Computed values

## MoTiSe₄ [P6̄m2, No. 187]
r2SCAN+rVV10 results
electronic DOS in a window of about ±0.2 eV centered on the Fermi energy: 0.229 states/eV per atom

## Ga₂PtRuTi₂ [P6̄m2, No. 187]
SevenNet-l3i5 (machine-learned potential) results
remark: without LO-TO splitting
highest Γ-point phonon frequency: 263 cm⁻¹

## SnCuAu₂ [R3m, No. 160]
hybrid DFT (HSE06) results
lowest q = 0 optical phonon frequency ν_opt (minus sign if imaginary): 69.64 cm⁻¹

## fergusonite LaNbO4 [C2/c], -1.6% uniaxial strain along [001]
DFT (r2SCAN) results
computed direct band gap: 4.361 eV
experimental value: LaNbO4 (C2/c): optical gap 4.35 eV (from a fit that allows for excitons, at an unstated temperature, by diffuse reflectance, on a powder)

## V₂BiYO₈ [I4̄m2, No. 119]
hybrid DFT (HSE06) results
volume: 14 A^3/atom

## RuLiF₆ [R3̄, No. 148]
hybrid DFT (HSE06) results
computed electronic band gap: 3.6 eV

## Sr2Au [I4/mcm]
DFT (r2SCAN) results
ρ(300 K): 29 μΩ-cm

## TaRhNiAu [I-4m2]
DFT (PBEsol) results
bulk modulus K: 249 GPa

## In₃Co₂Ti₃ [P6̄2m, No. 189]
MACE-MPA-0 (machine-learned potential) results
ΔE_f: -0.3 eV/atom

## CdAuZr₂ [P4mm, No. 99]
AM05 results
volume: 20 A^3/atom

## V₂SiO₅ [I4₁/amd, No. 141], uniaxial strain ∥ [001]: -4.5%, transverse dimensions constant
DFT (r2SCAN) results
average nearest-neighbor distance: 1.750 Å
distance from oxygen to the closest atom in its first coordination shell: 1.609 Å
longest center-to-vertex distance in the O coordination polyhedron: 1.999 Å

## Ga5AlP4Sb2 [Pmm2], -0.75% biaxial strain in the (001) plane
DFT (r2SCAN) results
lowest q = 0 optical phonon frequency ν_opt (minus sign if imaginary): 52.38 cm⁻¹

## ordered AgAlTe₀.₅Se₁.₅ [C2, No. 5]
DFT (r2SCAN) results
volume: 26 A^3/atom

## TlPtTa [F4̄3m, No. 216]
MS2 results
ΔE_f: -0.1 eV/atom

## ordered GaP₀.₂As₀.₆Sb₀.₂ [Imm2, No. 44]
GFN1-xTB (tight binding) results
Debye temperature from elastic constants: 271.6 K

## delafossite GaCuO₂ [R3̄m, No. 166], ε_biax = +0.5% in the (101̄0) plane
DFT (LDA) results
strain energy per atom: 0.722 meV per atom
mean in-plane normal stress in the tension-positive convention: 2.169 GPa

## InK₂RbCl₄ [P2/m, No. 10], ε_biax = -1.5% in the (001) plane
PET-OMat-S (machine-learned potential) results
strain energy per atom: 1.154 meV per atom
mean in-plane normal stress in the tension-positive convention: -0.360 GPa

## Ge₂C [I4̄m2, No. 119]
WC results
volume: 15 A^3/atom

## Sr2P2O7 [C2/m]
hybrid DFT (HSE06) results
computed electronic band gap: 6.7 eV

## Au₂Y₂S₃O [Pm, No. 6]
DFT (r2SCAN) results
remark: doubtful: it relaxed to a cell whose proportions differ from the given one's by over 8%
volume: 22 A^3/atom

## Cu₃AsS₄ [P4̄3m, No. 215]
r2SCAN+D4 results
volume: 18 A^3/atom
experimental value: Cu3AsS4 (Pmn21): volume 18.46 Å³/atom (diffraction)

## ZrNbCB [P4/mmm]
DFT (PBEsol) results
density: 6.964 g/cc
average nearest-neighbor distance: 2.300 Å
unit-cell parameter a: 3.276 Å
c-axis length: 4.599 Å
average distance from the B site to its 6 nearest neighbors: 2.311 Å

## GaBiF₆ [R3̄, No. 148], ε_biax = -0.5% in the (112̄0) plane
DFT (r2SCAN) results
remark: without LO-TO splitting
highest Γ-point phonon frequency: 583 cm⁻¹

## MnMg₄Se₂Te₃ [Imm2, No. 44]
PBEsol+DMFT results
remark: not the ground state
computed electronic band gap: 2.0 eV